DFT results

PET-OMAD-S (machine-learned potential) run on orthorhombic KNaPdS2 (space group Cmc2_1) finished: shear modulus (Hill average) = 18.41 GPa, Young's modulus (Hill average) = 47.35 GPa, Poisson's ratio (Hill average) = 0.286, longitudinal speed of sound in a polycrystal = 4.174 km/s, transverse speed of sound in a polycrystal = 2.287 km/s, elastic Debye temperature = 271.1 K
r2SCAN meta-GGA run on orthorhombic Ag3PSe4 (space group Pmn2_1), Al_P, 1 in 4 finished: substitution energy = -1.2 eV
HSE06 hybrid DFT run on cubic HfCrFeAl (space group F-43m) (remark: doubtful) finished: theoretical band gap = 1.4 eV
OFR2 run on hexagonal CaPtAs (space group P-6m2) (remark: doubtful: it includes the strain energy of another functional's geometry) finished: formation energy = -1.0 eV per atom
GGA-PBEsol run on hexagonal SrNi2Ge (space group P6_3/mmc), neutral V_Ni, 32-atom cell, from the pure elements finished: formation energy = 0.6 eV
MS0 run on TaMoS3Te (space group P2/m) (remark: doubtful: it includes the strain energy of another functional's geometry) finished: formation energy = -0.7 eV per atom
r2SCAN meta-GGA run on monoclinic Zn8CdSe9 (space group Cm), middle pair finished: interaction energy of the pair (negative for attraction) = -0.058 eV
HSE06 hybrid DFT run on tetragonal HfPt5Pb2 (space group I4/mmm) finished: volume = 18 Å³ per atom
r2SCAN meta-GGA run on rhombohedral Nb4W2RuCu (space group R-3m), neutral V_W, 32-atom cell, from the pure elements finished: formation energy = 1.4 eV
r2SCAN meta-GGA run on hexagonal Nb5BGe3 (space group P6_3/mcm), neutral V_Ge, 36-atom cell finished: density of states within about 0.4 eV of the Fermi level = 0.469 states/eV per atom
HSE06 hybrid DFT run on thenardite-type Cd2SiO4, (001) surface, 14.8 Å film finished: theoretical smallest direct gap = 2.920 eV
r2SCAN+SOC run on orthorhombic IrPtSi4 (space group Fddd), Ga_Si, 1 in 16 (remark: doubtful: it includes the strain energy of another functional's geometry) finished: substitution energy = 0.0 eV
rev-vdW-DF2 run on monoclinic AuAlS2 (space group C2/c), (001) surface, 8.8 Å film finished: electron affinity = 4.1 eV
SevenNet-l3i5 (machine-learned potential) run on tetragonal Hf4InGa (space group P4/mcc), neutral Hf_Ga, 24-atom cell, from the pure elements finished: formation energy = 2.3 eV
GGA-PBEsol run on tetragonal Co3Ga2 (space group P4/mmm), (110) surface, 4.0 Å film finished: work function = 4.7 eV
r2SCAN meta-GGA run on tetragonal RhSn4 (space group I4_1/acd), (110) surface, 8.9 Å film finished: surface energy = 0.7 J/m²
SOGGA run on tetragonal Mn2AlSi (space group I4/mmm), (100) surface, 7.5 Å film (remark: doubtful: it includes the strain energy of another functional's geometry) finished: surface energy = 2.2 J/m²
HSE06 hybrid DFT run on monoclinic CsRbTl2I4 (space group P2/m), In_Tl (site 1 of 2), 1 in 8 finished: substitution energy = 0.5 eV
vdW-DF2 run on orthorhombic In2AlSb3 (space group Cmc2_1), Zn_Al, 1 in 4 finished: density of states within about 0.4 eV of the Fermi level = 0.362 states/eV per atom
DFT-LDA run on rock-salt CrN (space group Fm-3m) (remark: not the ground state) finished: density of states within about 0.2 eV of the Fermi level = 1.052 states/eV per atom, mean Fermi velocity = 2.814 10⁵ m/s, spin polarisation near the Fermi level = 36.27 %, largest spin moment on one atom = 1.454 μB, magnetocrystalline anisotropy (positive for an easy axis) = 0.000 meV/atom, magnetocrystalline anisotropy per volume (positive for an easy axis) = 0.000 MJ/m³; vs expt.: ordered moment = 2.4 μB (for Cr, in the orthorhombic phase below the Néel point, by neutron diffraction)
HSE06 hybrid DFT run on zinc-blende BeSe (space group F-43m), I substituting for Se, 1 in 27 finished: theoretical widest gap near the Fermi level = 3.428 eV, theoretical gap between filled and empty levels = 0.000 eV; vs expt.: undoped BeSe (F-43m): band gap = 4.2 eV
r2SCAN meta-GGA run on tetragonal Y3AgZn2 (space group P4/mmm), (101) surface, 10.1 Å film finished: surface energy = 1.4 J/m²
HISS run on monoclinic YAgS2 (space group P2/m), (100) surface, 6.5 Å film finished: theoretical smallest direct gap = 3.448 eV
r2SCAN+SOC run on La3N2S (space group P-3m1), (11-20) surface, 9.5 Å film finished: work function = 2.0 eV
HISS run on orthorhombic RaAg2SnSe4 (space group I222) finished: electron effective mass = 0.25 electron masses
r2SCAN meta-GGA run on sinoite (Si2N2O), Cd_Si, 1 in 16 finished: substitution energy = 9.1 eV
CHGNet 0.3.0 (machine-learned potential) run on LiVSi2O6 pyroxene, (001) surface, 9.9 Å film finished: surface energy = 0.8 J/m²
DFT-LDA run on tetragonal PdNiGe (space group P4/nmm), Pb_Pd, 1 in 8 (remark: doubtful: it includes the strain energy of another functional's geometry) finished: substitution energy = 3.6 eV
HISS run on Fe2Co3Pd3 (space group P3m1), (11-20) surface, 4.0 Å film finished: theoretical band gap = 0.0 eV
GGA-PBEsol run on ZnSi2O5 (space group Cmcm), (001) surface, 4.9 Å film finished: ionization energy = 7.2 eV
HSE06 hybrid DFT run on rhombohedral In3GaP2As2 (space group R3m) finished: theoretical widest gap near the Fermi level = 0.686 eV, theoretical gap between filled and empty levels = 0.686 eV
r2SCAN meta-GGA run on benitoite-type BaSi4O9, S_O (3-fold site), 1 in 18 finished: theoretical widest gap near the Fermi level = 4.384 eV, theoretical gap between filled and empty levels = 4.384 eV